Computed values

[r²SCAN] Sc₂N(112̄0) slab in R3̄m, 6.4 Å film: density of states within about 0.2 eV of the Fermi level = 1.074 states/eV per atom
[HSE06] Cs2Tl3Cl5 in C2/m: volume = 39 Å³ per atom
[LDA] In₆NAs₅ in Cm, neutral As vacancy (site 2 of 3), 36-atom cell, from the pure elements (remark: doubtful: it includes the strain energy of another functional's geometry): defect formation energy = 2.1 eV
[r2SCAN+D3(BJ)] TiSn₂S₂Se₄ in Cm, P dopant on a Se site (site 1 of 4), 1 in 12: lattice constant a = 13.65 Å, lattice constant b = 3.645 Å, lattice constant c = 9.040 Å, mean distance from the doped site to its 3 nearest neighbours = 2.553 Å, change in volume per atom = -0.681 %
[PET-OMat-S (machine-learned potential)] Sr₂MgAu(110) slab in P4/mmm, 8.1 Å film: surface energy = 0.4 J/m²
[HSE06] Sc5Co4Ga in P4/mmm, (101) surface, 9.2 Å film: density of states within about 0.2 eV of the Fermi level = 0.410 states/eV per atom, largest spin moment on one atom = 1.659 μB
[BLYP] LaBiO₄(001) slab in C2/c, 6.2 Å film (remark: doubtful: it includes the strain energy of another functional's geometry): surface energy = 0.7 J/m²
[LDA] beta-magnesium molybdate in C2/m: computed widest gap near the Fermi level = 3.864 eV, computed gap between filled and empty levels = 3.864 eV [experimental value: optical gap 4.97 eV (the energy at which the edge's Urbach tails converge, from 100 to 500 K, by optical absorption, on a single crystal)]